covellite CuS (P63/mmc)
functional: PBE
lattice constant a: 3.806 Å
c: 16.527 Å
expt.: a = 3.792, c = 16.34 Å (covellite)

L12 Rh$_{3}$Nb
functional: B3LYP
volume: 14.9 Å³ per atom
expt.: volume 14.43 Å³/atom (diffraction)

SrAuSi3 (I4mm)
functional: vdW-DF3-opt2
lattice constant a: 4.441 Å
c: 9.836 Å
expt.: a = 4.409, c = 9.947 Å

hexagonal beryllium (P6$_{3}$/mmc, #194)
functional: rVV10
volume: 7.8 Å³ per atom
expt.: volume 8.11 Å³/atom (diffraction)

hexagonal In$_{3}$Lu$_{5}$ (P6$_{3}$/mcm, #193)
functional: SCAN
volume: 26.2 Å³ per atom

zincblende aluminum phosphide
functional: PBE0
bulk elastic modulus: 91 GPa
expt.: bulk modulus 95 GPa

cubic potassium telluride (Fm-3m, #225)
functional: r2SCAN+rVV10, corrected for spin-orbit coupling
computed minimum direct band gap: 2.40 eV

L12 Rh$_{3}$Zr
functional: BLYP
longitudinal sound speed: 5.50 km/s
transverse speed of sound: 3.01 km/s
Debye temperature θ$_{D}$: 393 K
expt.: Debye temperature 436 K (calorimetric)

tetragonal Hg$_{2}$Pt (P4/mmm, #123)
functional: rVV10
lattice constant a: 4.853 Å
c: 3.023 Å
expt.: a = 4.687, c = 2.913 Å (diffraction)

Ni3Ti-type Pd$_{3}$Zr
functional: HSEsol
lattice constant a: 5.580 Å
c: 9.181 Å
expt.: a = 5.612, c = 9.235 Å (DO24)

Cr23C6 (Fm-3m)
functional: MACE-MPA-0 (a learned potential that was trained on PBE), at its own relaxed structure and not DFT's
E$_{form}$: -0.08 eV/atom
expt.: formation enthalpy -341 kJ/mol (298.15 K, oxygen-saturated carbide, third-law CO equilibrium)

NaCl-type gadolinium arsenide
functional: r2SCAN
spin magnetic moment of Gd: 7.03 μ_B